Computed values

Crystal  Symmetry  System  Theory  Remark  Result  measured
ordered NbAs0.75P0.25  Cm, no. 8  -  rev-vdW-DF2  -  average DOS within approximately ±0.4 eV of the Fermi level 0.285 states/eV per atom  -
wurtzite gallium phosphide  P63mc, no. 186  Ge_Ga center, 1/18 substitution  optB88-vdW  -  computed max. energy gap near E_F 0.845 eV; computed highest occupied to lowest unoccupied eigenvalue gap 0.000 eV  GaP (P63mc): band gap 2.19 eV (nanostructure, film, 10 K, photoluminescence excitation)
WSTe  P63mc, no. 186  isolated sheet, 5 ML  MACE-MPA-0+D3(BJ) (machine-learned potential)  -  cleaving energy 0.72 J/m²  -
Zr3SiC4  P63mc, no. 186  -  PET-OMat-S (machine-learned potential)  -  V/N 14.3 Å^3/atom  -
ordered W0.5Mo0.5SeTe  P-6m2, no. 187  -  LDA  -  computed max. energy gap near E_F 0.791 eV; computed highest occupied to lowest unoccupied eigenvalue gap 0.791 eV  -
Li9Bi2Sb  Immm, no. 71  -  PBEsol  -  bulk modulus K 31 GPa  -
tin antimonide (SnSb)  -  (100) slab, approximately 15 Å thick  PBEsol  -  E_vac − E_F 4.29 eV  -
ordered In0.4Ga0.6P0.2As0.8  Cm, no. 8  Fe_Ga center (site 2 of 3), 1/9 substitution  PBEsol  doubtful: the moment doesn't fit the electron count, so bands are partly filled on this k-mesh  total spin moment per cell 3.179 μ_B; max. atomic spin moment m_s 2.642 μ_B  -
ordered In0.5Ga0.25Al0.25As0.75P0.25  Cm, no. 8  (010) face, 10.3 Å thick film  PBEsol  -  computed direct band gap 1.079 eV  -
AgAl  P-6m2  (11-20) surface, 5.8 Å film  PBE  -  E_vac − E_F 4.02 eV  -
trigonal tellurium  P3121, no. 152  -  r2SCAN+D3(BJ)  -  computed max. energy gap near E_F 0.219 eV; computed highest occupied to lowest unoccupied eigenvalue gap 0.219 eV  band gap 0.33 eV (298 K)
ordered LaAl0.5Ga0.5O3  R-3, no. 148  -  PBE  doubtful  conduction-band effective mass 1.74 m_e  -
chalcopyrite cadmium tin phosphide  I-42d, no. 122  (110) face, 4.2 Å thick film  r²SCAN  -  electron affinity (EA) 4.16 eV  CdSnP2 (chalcopyrite, I-42d): electron affinity 4.41 eV
Pt2Si3  P63/mmc  -  optB88-vdW  doubtful: it includes the strain energy of another functional's geometry  E_f -0.43 eV/atom  -
BiSbSeTe2  Pm, no. 6  isolated sheet, 1L nanosheet  PET-OMAD-S+D3(BJ) (machine-learned potential)  -  E_f -0.07 eV/atom  -
BiSbSe2Te  P2/m, no. 10  isolated sheet, 2 ML  r2SCAN+rVV10  -  electron affinity (EA) 4.71 eV  -
W2MoSi6  Fmmm  (100) surface, 9.1 Å film  r²SCAN  -  average DOS within approximately ±0.2 eV of the Fermi level 0.437 states/eV per atom  -
Cr3MnGaAl  P4mm, no. 99  (110) face, 8.2 Å thick film  LDA  doubtful  E_vac − E_F 4.90 eV  -
ordered AlSb0.5P0.5  P-4m2, no. 115  -  SevenNet-0 (machine-learned potential)  -  V/N 24.8 Å^3/atom  -
rock-salt CsCl  Fm-3m  (001) surface, 3.4 Å film  PBE  doubtful: it includes the strain energy of another functional's geometry  γ_surf 0.09 J/m²  -
B1 lithium chloride  -  (110) face, 3.6 Å thick film  optB88-vdW  -  electron affinity (EA) 1.61 eV  -
LaMn2Ge2  I4/mmm, no. 139  (101) face, 11.4 Å thick film  PBE  -  E_vac − E_F 4.43 eV  -
ordered Mg0.5Zn0.5O  C2/m, no. 12  (010) face, 6.0 Å thick film  PBEsol  -  electron affinity (EA) 3.94 eV  -
Ta2NbC3  P-3m1, no. 164  V_C[0] center (next to 6 Ta), simulation box of 24 atoms  PBE  -  average DOS within approximately ±0.4 eV of the Fermi level 0.366 states/eV per atom  -
Ti2PtNiGe2  R3m, no. 160  (11-20) face, 8.1 Å thick film  PBEsol  -  valence band maximum below the vacuum level 4.24 eV  -
CrGe2Se2S  Immm, no. 71  -  PBEsol  -  magnetic moment per atom 0.67 μB per atom  -
zinc blende indium arsenide  -  Ge_As center, 1/16 substitution  PBE  -  energy of substitution 1.12 eV  -
ordered In0.5Ga0.5Se  Pm, no. 6  isolated sheet, 2 ML  MACE-MPA-0+D3(BJ) (machine-learned potential)  -  cleaving energy 0.30 J/m²  -
CuAu-ordered GaAlAs2  P-4m2  -  r²SCAN  -  computed max. energy gap near E_F 1.573 eV; computed highest occupied to lowest unoccupied eigenvalue gap 1.573 eV  -
TiTaC  Imma, no. 74  (110) face, 4.3 Å thick film  PBEsol  -  average DOS within approximately ±0.2 eV of the Fermi level 0.629 states/eV per atom  -
PdF2-type magnesium fluoride  -  (001) face, 4.9 Å thick film  HSE06@PBE  -  valence band maximum below the vacuum level 10.13 eV  -
perovskite magnesium metagermanate  Pnma, no. 62  (001) face, 9.9 Å thick film  r²SCAN  -  electron affinity (EA) 4.57 eV  -